Computed values

Ni2Ag4Te2O9 [Cm], temperature: 300; Boltzmann equation in PET-OMat, on a structure that the potential relaxed and DFT didn't; average lattice thermal conductivity at 300 K from the Boltzmann transport equation with a machine-learned potential 0.99 W/m·K; lattice thermal conductivity along the most conductive direction at 300 K from the Boltzmann transport equation with a machine-learned potential 1.26 W/m·K; smallest principal value of the MLIP-based BTE lattice thermal conductivity tensor at 300 K 0.59 W/m·K; κph anisotropy ratio (max/min, 300 K, MLFF + BTE) 2.12; MLIP-BTE average κ_lat at 300 K with no isotope scattering 1.00 W/m·K; average phonon linewidth as a percentage of frequency at 300 K from a BTE calculation with a machine learning potential (MLP) 7.98 %
Bi3LiS5 [C2/m]; DFT (r2SCAN); ε∞ 11.34
VNa3OS3 [R3m]; r2SCAN+rVV10; mass density 2.46 g/cm³; formation energy ΔEcp relative to the most competing phases 68 meV/atom; E_coh 4.05 eV/atom
(10-11)-oriented LaSi2 surface [P6/mmm]; DFT (r2SCAN); γ_surf 0.70 J m-2
Th2CN [R-3m]; DFT (r2SCAN); modulus of rigidity (G) 88 GPa; E-modulus 226 GPa
CdGe6Te7 [R3m]; AMSET without the carriers' screening of phonons (r2SCAN's bands fitted to HSE06's, with spin-orbit coupling); hole drift mobility μ computed using AMSET at a carrier density of 10¹⁹ cm⁻³ and 600 K 19 cm2/V·s
AgMg2GaS4 [I-42m]; DFT (r2SCAN); formation energy -1.14 eV/atom
cubic TaKO3; DFT (r2SCAN) (remark: without LO-TO splitting); highest-frequency Γ mode without LO–TO splitting 531 cm-1; vs measured: highest zone-centre phonon = 543 cm⁻¹ (powder, 300 K, infrared reflectivity)
ordered Ga0.5Al0.5P [P-4m2], carriers: electrons; PBEsol, with the gap widened to HSE06's; ε∞ (scissor-corrected to the HSE06 gap) 8.4; static relative permittivity εr with the bandgap opened to match HSE06 10.6
Tl3CuIn4Se8 [P21]; r2SCAN+rVV10; net spin moment 0.00 Bohr magnetons per atom
ScYLiNaSeS3 [R3m]; hybrid DFT (HSE06); calculated band gap 2.40 eV
ordered MgHf0.5Zr1.5N3 [C2]; DFT (PBEsol); modulus of rigidity (G) 156 GPa; E-modulus 380 GPa